First-principles data

crystal; symmetry; system; functional; remark; result; experiment
Si3GeC4; Amm2; at 12 GPa; vdW-DF3-opt2; -; atomic volume 11 Å³ per atom; -
Heusler Mn2VAl; Fm-3m; -; DFT-LDA; -; "DOS within ~0.2 eV of EF 0.863 states/eV per atom; average Fermi velocity 2.270 10⁵ m/s; spin polarisation near the Fermi level -53.89 %; largest on-site spin moment 1.124 Bohr magnetons"; ordered moment 1.5 μB (for Mn, give or take 0.3, by neutron diffraction)
Fe2Pt3Co2; C2/m; -; MACE-MPA-0 (machine-learned potential); -; atomic volume 14 Å³ per atom; -
LiVO3; R-3; -; DFT (PBEsol); -; atomic volume 10 Å³ per atom; -
Mg2AlBiO6; R3; -; MACE-MPA-0 (machine-learned potential); -; lowest q = 0 optical phonon frequency ν_opt (minus sign if imaginary) 180.8 cm^-1; -
BiSbSe3; C2/m; -; r2SCAN+D3(BJ); -; E_form -0.3 eV per atom; -
HfRhCuZn; I-4m2; -; OFR2; -; "DOS within ~0.2 eV of EF 0.381 states/eV per atom; average Fermi velocity 2.583 10⁵ m/s"; -
La4Y2C3Se3; C2/m; -; DFT (PBEsol); -; atomic volume 22 Å³ per atom; -
Rb5AgO2Se; P4/mmm; -; r2SCAN meta-GGA; -; calculated direct band gap 1.618 eV; -
Ru5CoPd3Pt; Pmm2; -; DFT (PBEsol); -; calculated band gap 0.0 eV; -
InFeGaF6; C2; spins parallel; WC; -; atomic volume 16 Å³ per atom; -
TaHf5O12; C2/m; -; r2SCAN meta-GGA; -; DOS within ~0.4 eV of EF 0.295 states/eV per atom; -
PbB2Se4; I422; -; DFT (PBEsol); -; "G_Hill 24.52 GPa; E_Hill 62.43 GPa; C11 67.10 GPa; C12 32.31 GPa; C13 23.10 GPa"; -
paraelectric LiTaO3; -; +6.75% shear strain between [0001] and [1-100]; GW (G₀W₀@PBE); -; calculated band gap 4.5 eV; unstrained LiTaO3 (R3c): band gap 4.71 eV (UV absorption edge)
anti-Ruddlesden-Popper Sr4Sb2O; I4/mmm; -; HSEsol; -; calculated direct band gap 1.602 eV; -
XeN2O4F2; P-1; -; HSE06+BSE; -; binding energy Eb of the lowest-energy direct exciton 3.078 eV; -
In6NP4As; P3m1; -; BEEF-vdW; -; E_form -0.1 eV per atom; -
C10H10Fe; P21/c; at 4 GPa; r2SCAN+D3(BJ); -; atomic volume 7 Å³ per atom; -
TaZrCN; R-3m; -; SevenNet-0 (machine-learned potential); -; "G_Hill 98.40 GPa; E_Hill 263.5 GPa; C11 397.2 GPa; C12 199.0 GPa; C13 215.6 GPa; C33 400.0 GPa"; -
ilmenite-type LiNbO3; R-3; +1.5% uniaxial strain along [1-100]; QSGW; -; calculated band gap 6.9 eV; unstrained LiNbO3 (R3c): optical gap 3.83 eV (optical absorption)
Ba4Sn; I4/m; -; r2SCAN meta-GGA; -; "crystal density 4.046 g cm⁻³; mean nearest-neighbour (NN) spacing 3.571 angstrom; a-axis lattice constant 10.94 angstrom; c-axis lattice parameter 4.584 angstrom; ⟨dNN⟩ (Sn site, 8-fold coordination) 3.571 angstrom"; -
Gd3AsO7; C2221; -; DFT (PBEsol); -; net spin moment 1.9 μB per atom; -
PI5; P4/nmm; at 4 GPa; rev-vdW-DF2; doubtful; DOS within ~0.4 eV of EF 0.637 states/eV per atom; -
In2Sb2B3N7; Imm2; on the lattice of In2Al2B3N7; r2SCAN meta-GGA; -; "mean nearest-neighbour (NN) spacing 1.793 angstrom; ⟨dNN⟩ (Sb site, 4-fold coordination) 2.095 angstrom"; -
Sr2CaLaNi8; R3m; -; BEEF-vdW; -; DOS within ~0.4 eV of EF 0.755 states/eV per atom; -
ScAgZn6; P4/mmm; -; SevenNet-0 (machine-learned potential); "doubtful: it relaxed to a cell whose proportions differ from the given one's by over 8%; without LO-TO splitting"; ω_max(Γ) 185 cm^-1; -
Ba2SnZr3O9; P4/mmm; -; MACE-MPA-0 (machine-learned potential); -; "C44 27.84 GPa; ν_VRH 0.341; longitudinal acoustic velocity (polycrystalline average) 6.237 km s⁻¹; transverse acoustic velocity vT in polycrystalline form 3.062 km s⁻¹; θD^el 413.4 K"; -
TiCoSi; P-62m; -3% biaxial strain in the (10-10) plane; DFT (PBEsol); -; atomic volume 12 Å³ per atom; -
CaTiPb2O6; P4mm; -0.75% biaxial strain in the (001) plane; r2SCAN meta-GGA; -; out-of-plane strain normal to (001) 1.815 %; -
Tl2SbBi; R3m; -; r2SCAN meta-GGA; -; "crystal density 7.803 g cm⁻³; mean nearest-neighbour (NN) spacing 2.923 angstrom"; -
Mg4Pd3In; P4/mmm; -; optB88-vdW; doubtful: it includes the strain energy of another functional's geometry; E_form -0.6 eV per atom; -
TaNbCo3Ni3; Amm2; -; r2SCAN meta-GGA; -; net spin moment 0.3 μB per atom; -